DFT results

Q: What does r²SCAN give for a neutral palladium-on-indium antisite in tetragonal La₂Pd₂In in P4/mbm, #127 (supercell of 30 atoms)?
A: The N(E) within ~0.4 eV of EF is 0.598 states/eV per atom.

Q: What does vdW-DF3-opt2 give for a molybdenum dopant on a titanium site in rhombohedral TiCu₂Al₄ in R3m, #160 (sublattice concentration 1/4)?
A: The N(E) within ~0.4 eV of EF is 0.487 states/eV per atom.

Task: estimate the PBEsol result for the (100) surface of tetragonal SrZnSb₂ in I4/mmm, #139 (4.4-Å-thick slab).
Answer: electron affinity χ 4.03 eV

Task: estimate the LDA result for tetragonal ordered Hf₀.₇₅Ti₀.₂₅Mo₂ in P-4m2, #115.
Answer: N(E) within ~0.4 eV of EF 0.639 states/eV per atom

Q: What does PBEsol give for a neutral Cd vacancy (site 1 of 3) in MgCd3Te4 in Pm (32-atom cell) (remark: doubtful: the moment doesn't fit the electron count, so bands are partly filled on this k-mesh)?
A: The computed maximum gap around the Fermi energy is 1.058 eV and the computed electronic gap between occupied and empty levels is 0.000 eV.

Q: What does SCAN+rVV10 give for the (100) surface of monoclinic Pt₃Cu₄ in C2/m, #12 (10.4-Å-thick slab) (remark: doubtful: it includes the strain energy of another functional's geometry)?
A: The surface formation energy is 2.11 J/m².

Q: What does MACE-MPA-0+D3(BJ) (machine-learned potential) give for a tin dopant on a copper site in chalcopyrite CuBSe₂ (sublattice concentration 1/8)?
A: The substitution energy E_sub is 1.62 eV.

Q: What does PET-OMat-S (machine-learned potential) give for orthorhombic CdHg₂SSeTe in Imm2, #44?
A: The volume per atom is 31.1 Å³/atom.

Task: estimate the PBEsol result for As substituting for Sn in Cu4SnSb in F-43m (1 in 4).
Answer: substitution energy E_sub 0.37 eV

Task: estimate the PET-OMAD-S (machine-learned potential) result for a mercury dopant on an indium site in orthorhombic MgLa₃Pt₂AuIn₂ in Amm2, #38 (sublattice concentration 1/8).
Answer: substitution energy E_sub 0.05 eV

Q: What does r2SCAN-L give for a neutral vacant lanthanum site (12-fold site) in trigonal La₃Al₄Si₆ in P-3m1, #164 (52-atom supercell, elemental reference states) (remark: doubtful: it includes the strain energy of another functional's geometry)?
A: The ΔEf is 3.75 eV.

Task: estimate the MACE-MPA-0 (machine-learned potential) result for tetragonal CoNi₂Sb in P4/mmm, #123.
Answer: enthalpy of formation -0.06 eV per atom

Q: What does GFN1-xTB (tight binding) give for tetragonal SiC in P4₂/mnm, #136?
A: The volume per atom is 11.9 Å³/atom.
Measurements on SiC (R3m) find a volume of 10.33 Å³/atom (diffraction).

Task: estimate the PBEsol result for a slab model of the (010) surface of Mg₂PtAg₃O₆ (approximately 14 Å in thickness, {11-20}-oriented in the parent hexagonal frame, strontium in place of the outermost magnesium).
Answer: mean nearest-neighbour (NN) spacing 2.025 Å, thickness excluding van der Waals radii 12.94 Å and separation between a replacement atom and the closest atom in the rest of the thin film 2.344 Å

Q: What does PBEsol give for the (10-10) surface of rhombohedral Sc₂Pd₄ZnIn in R-3m, #166 (6.5-Å-thick slab)?
A: The N(E) within ~0.2 eV of EF is 0.545 states/eV per atom.

Q: What does r2SCAN+D3(BJ)-ATM give for a germanium dopant on an arsenic site in tetragonal ordered InP₀.₅As₀.₂₅Sb₀.₂₅ in I-4, #82 (sublattice concentration 1/5) (remark: doubtful)?
A: The substitution energy E_sub is 1.40 eV.

Q: What does HISS give for the (010) surface of monoclinic CaScAuTe₃ in P2₁/m, #11 (10.3-Å-thick slab)?
A: The computed band-gap energy is 1.00 eV.

Q: What does HSE06 give for the (11-20) surface of trigonal PdCo₂NiGe₂ in P3m1, #156 (6.0-Å-thick slab)?
A: The magnetic moment is 0.58 μB/atom.

Task: estimate the PBEsol result for a tellurium dopant on a selenium site (4-fold site) in monoclinic La₂Se₃ in P2₁/m, #11 (sublattice concentration 1/24).
Answer: substitution energy E_sub 0.90 eV

Q: What does PBEsol give for orthorhombic Pd₅Ag₂Au in Cmmm, #65?
A: The volume per atom is 15.3 Å³/atom.

Q: What does HSE06 give for the (010) surface of Nb2CoSi2 in C2/m (3.7 Å film)?
A: The workfunction is 4.47 eV.

Task: estimate the PBEsol+D3 result for the (010) surface of orthorhombic GaO in Immm, #71 (7.9-Å-thick slab) (remark: doubtful: it includes the strain energy of another functional's geometry).
Answer: surface formation energy 0.83 J/m²

Task: estimate the r²SCAN result for Hf4InGaC2 in C2/m.
Answer: volume per atom 16.9 Å³/atom

Q: What does PBEsol give for the (100) surface of tetragonal ZrZn₂Sb in I-4m2, #119 (6.0-Å-thick slab)?
A: The workfunction is 4.08 eV.